First-principles data

Formula; Space group; Method; Remark; ΔH_f [eV atom⁻¹]; experiment
LiHfPtTl; F-43m, #216; PBEsol; -; -0.6; -
Bi4S3SeTe2; R3m; PET-MAD-S 1.6+D3(BJ) (machine-learned potential); -; -0.4; -
AuCu; I41/amd, #141; MACE-MPA-0 (machine-learned potential); -; 0.0; AuCu (P4/mmm): formation enthalpy -18 kJ/mol (at 320 K, by liquid tin solution calorimetry)
AuMg5; P-62m, #189; HSE06; -; -0.2; -
Na2NiO2; P-3m1, #164; RPA@r²SCAN; doubtful: it includes the strain energy of another functional's geometry; -1.1; -
Hg3Mg3S5Te; P3m1, #156; MACE-MPA-0 (machine-learned potential); -; -0.7; -
ordered Hg0.4Zn0.6S0.4Te0.6; R3m, #160; PET-OMat-S (machine-learned potential); -; -0.3; -
TaNb2N5; Cmc21, #36; PBEsol; -; -1.0; -
Pd3AgCu2; P-3m1, #164; MS0; doubtful: it includes the strain energy of another functional's geometry; -0.1; -
LaHfAs2; R-3m, #166; optB88-vdW; -; -1.3; -
CoPdP; P4/nmm; N12; -; -0.8; -
CaLa2YRu; P4/mmm; MACE-MPA-0 (machine-learned potential); -; -0.2; -